Computed values

Task: estimate the SevenNet-l3i5 (machine-learned potential) result for Zn4ZrP2As2 (space group No. 123).
Answer: V/N 20.1 A^3/atom

Q: What does GGA-PBEsol give for GaAlP2 (space group No. 156) (under 2 GPa pressure)?
A: The V/N is 19.8 A^3/atom.

Q: What does GGA-PBE give for In3Ag5O4 (space group No. 6)?
A: The V/N is 18.6 A^3/atom.

In the lab, HgS (F-43m) shows a volume of 25.05 Å³/atom (diffraction).
Task: estimate the GGA-PBE result for metacinnabar (mercury(II) sulfide).
Answer: V/N 27.1 A^3/atom

Experiment gives unstrained V3Pb (Pm-3n) a volume of 15.04 Å³/atom (diffraction).
Task: estimate the GGA-PBE result for A15 V3Pb (-1.6% uniaxial deformation along [111]).
Answer: V/N 15.8 A^3/atom

Task: estimate the PET-OMAD-S (machine-learned potential) result for Y2ScInN4 (space group No. 8) (+2% (001) biaxial strain).
Answer: V/N 13.4 A^3/atom

Q: What does GGA-PBE give for Cu2GaAlTe4 (space group No. 82)?
A: The V/N is 28.3 A^3/atom.

Task: estimate the GGA-PBEsol result for ScZnSi (space group No. 187).
Answer: V/N 15.9 A^3/atom

Task: estimate the LDA result for HfW2VN2 (space group No. 99) (under 2 GPa pressure).
Answer: V/N 11.6 A^3/atom

Q: What does GGA-PBE give for ZrSnHf2Si4O16 (space group Immm) (-3.6% biaxial strain in the (001) plane)?
A: The V/N is 9.9 A^3/atom.

Task: estimate the PET-OMAD-S+D3(BJ) (machine-learned potential) result for TaNbO5 (space group No. 10) (-1.5% (010) biaxial strain).
Answer: V/N 11.8 A^3/atom

Task: estimate the GGA-PBEsol result for In2TeSe (space group No. 123).
Answer: V/N 25.1 A^3/atom